Lu2O3 (space group P-4m2, no. 115) | PBEsol | C33 233.1 GPa | C44 25.87 GPa | Voigt-Reuss-Hill Poisson ratio ν_VRH 0.328 | longitudinal wave velocity of the polycrystalline aggregate 4.551 km/s | speed of sound (shear waves, polycrystal) 2.300 km/s | θD from elastic constants 315.3 K; vs measured: Lu2O3 (Ia-3): Poisson's ratio = 0.3 (ceramic); Lu2O3 (Mn2O3 type, Ia-3): longitudinal speed of sound = 5.073 km/s (polycrystal, 293 K, 96% dense, resonance), transverse speed of sound = 2.772 km/s (polycrystal, 293 K, 96% dense, resonance), Debye temperature = 376.1 K (polycrystal, 293 K, from elastic constants, 96% dense)
YSc2AlN4 (space group I4/mmm, no. 139) | PBEsol | C33 438.2 GPa | C44 146.1 GPa | Voigt-Reuss-Hill Poisson ratio ν_VRH 0.217 | longitudinal wave velocity of the polycrystalline aggregate 9.040 km/s | speed of sound (shear waves, polycrystal) 5.436 km/s | θD from elastic constants 794.8 K
In2AlP2As (space group I-4m2, no. 119) | r2SCAN | C33 101.5 GPa | C44 47.03 GPa | Voigt-Reuss-Hill Poisson ratio ν_VRH 0.283 | Vickers hardness (empirical model) 5.531 GPa | longitudinal wave velocity of the polycrystalline aggregate 5.232 km/s | speed of sound (shear waves, polycrystal) 2.879 km/s
1T-SnSe2 | LDA | C33 41.95 GPa | C44 14.78 GPa | Voigt-Reuss-Hill Poisson ratio ν_VRH 0.290
Y2InN3 (space group P-3m1), on the lattice of Sc2InN3 | PBEsol | C33 478.1 GPa | C44 164.1 GPa | Voigt-Reuss-Hill Poisson ratio ν_VRH 0.300 | longitudinal wave velocity of the polycrystalline aggregate 8.188 km/s | speed of sound (shear waves, polycrystal) 4.379 km/s | θD from elastic constants 642.3 K
wurtzite AlSb | LAK | C33 116.5 GPa | C44 27.18 GPa
D022 TiAl3 | PBE | C33 215.2 GPa | C44 91.88 GPa | Voigt-Reuss-Hill Poisson ratio ν_VRH 0.178 | longitudinal wave velocity of the polycrystalline aggregate 8.138 km/s | speed of sound (shear waves, polycrystal) 5.095 km/s | θD from elastic constants 664.1 K; vs measured: C33 = 217.5 GPa (tetragonal, single crystal), C44 = 92 GPa (tetragonal, single crystal), Poisson's ratio = 0.16 (single crystal), Debye temperature = 681 K (single crystal, 295 K, from elastic constants, ultrasonic velocities)
stannite-type Cu2HgSiTe4 | r2SCAN | C33 71.48 GPa | C44 33.05 GPa | Voigt-Reuss-Hill Poisson ratio ν_VRH 0.305 | longitudinal wave velocity of the polycrystalline aggregate 3.653 km/s | speed of sound (shear waves, polycrystal) 1.935 km/s | θD from elastic constants 212.0 K
BP (space group P-6m2, no. 187) | GFN1-xTB (tight binding) | C33 22.85 GPa | C44 1.22 GPa | Voigt-Reuss-Hill Poisson ratio ν_VRH 0.288; vs measured: BP (F-43m): Poisson's ratio = 0.19
KBa4P3O (space group I4/mcm, no. 140) | r²SCAN+D3(BJ)-ATM | C33 71.71 GPa | C44 19.65 GPa | Voigt-Reuss-Hill Poisson ratio ν_VRH 0.252 | longitudinal wave velocity of the polycrystalline aggregate 3.785 km/s | speed of sound (shear waves, polycrystal) 2.179 km/s | θD from elastic constants 234.1 K
wurtzite ZnSe (space group P63mc) | LDA | C33 128.5 GPa | C44 23.70 GPa
hexagonal WO3 (space group P6/mmm) | BLYP | C33 536.1 GPa | C44 56.22 GPa | Voigt-Reuss-Hill Poisson ratio ν_VRH 0.238 | longitudinal wave velocity of the polycrystalline aggregate 7.173 km/s | speed of sound (shear waves, polycrystal) 4.203 km/s | θD from elastic constants 554.5 K; vs measured: WO3 (phase not stated): Debye temperature = 380 K (1 to 55 K, calorimetric, heat capacity)
Pb3S2Se (space group P-3m1) | PBEsol | C33 82.98 GPa | C44 49.92 GPa | Voigt-Reuss-Hill Poisson ratio ν_VRH 0.266 | longitudinal wave velocity of the polycrystalline aggregate 3.555 km/s | speed of sound (shear waves, polycrystal) 2.006 km/s | θD from elastic constants 222.6 K
CuAu-ordered InGaP2 (space group P-4m2, no. 115) | PBE | C33 104.6 GPa | C44 50.15 GPa | Voigt-Reuss-Hill Poisson ratio ν_VRH 0.255 | Vickers hardness (empirical model) 5.912 GPa | longitudinal wave velocity of the polycrystalline aggregate 5.231 km/s | speed of sound (shear waves, polycrystal) 3.001 km/s
CdZn5Te6 (space group P3m1, no. 156) | r2SCAN | C33 97.38 GPa | C44 18.04 GPa
Ba2ZrPbO6 (space group P4/mmm, no. 123) | PBE | C33 237.1 GPa | C44 70.00 GPa
Li2TaVO6 (space group R-3, no. 148), using the Li2TaAsO6 cell parameters | PBE | C33 289.9 GPa | C44 108.6 GPa
NbMoS2Se2 (space group R3m) | GFN1-xTB (tight binding) | C33 99.23 GPa | C44 4.76 GPa | Voigt-Reuss-Hill Poisson ratio ν_VRH 0.337
wurtzite MgTe | PBE | C33 55.96 GPa | C44 10.65 GPa | Voigt-Reuss-Hill Poisson ratio ν_VRH 0.342 | longitudinal wave velocity of the polycrystalline aggregate 3.707 km/s | speed of sound (shear waves, polycrystal) 1.817 km/s | θD from elastic constants 186.7 K
GaIn3O6 (space group R-3) | r2SCAN | C33 181.0 GPa | C44 58.37 GPa | Voigt-Reuss-Hill Poisson ratio ν_VRH 0.292 | longitudinal wave velocity of the polycrystalline aggregate 5.920 km/s | speed of sound (shear waves, polycrystal) 3.211 km/s | θD from elastic constants 460.9 K
Pb2ScTaO6 (space group P4/mmm, no. 123) | LDA | C33 338.3 GPa | C44 64.79 GPa | Voigt-Reuss-Hill Poisson ratio ν_VRH 0.293 | longitudinal wave velocity of the polycrystalline aggregate 5.743 km/s | speed of sound (shear waves, polycrystal) 3.106 km/s | θD from elastic constants 439.2 K
CaMg2Bi2 (space group P-3m1, no. 164) | PBE+D3(BJ) | C33 66.00 GPa | C44 27.51 GPa | Voigt-Reuss-Hill Poisson ratio ν_VRH 0.241 | longitudinal wave velocity of the polycrystalline aggregate 3.553 km/s | speed of sound (shear waves, polycrystal) 2.075 km/s | θD from elastic constants 222.6 K
BaSrNI (space group R3m) | PBEsol | C33 80.80 GPa | C44 21.72 GPa | Voigt-Reuss-Hill Poisson ratio ν_VRH 0.280 | longitudinal wave velocity of the polycrystalline aggregate 3.671 km/s | speed of sound (shear waves, polycrystal) 2.030 km/s | θD from elastic constants 220.4 K
WSiC2 (space group P3m1, no. 156) | PBEsol | C33 528.2 GPa | C44 38.75 GPa | Voigt-Reuss-Hill Poisson ratio ν_VRH 0.353 | longitudinal wave velocity of the polycrystalline aggregate 6.381 km/s | speed of sound (shear waves, polycrystal) 3.040 km/s | θD from elastic constants 452.4 K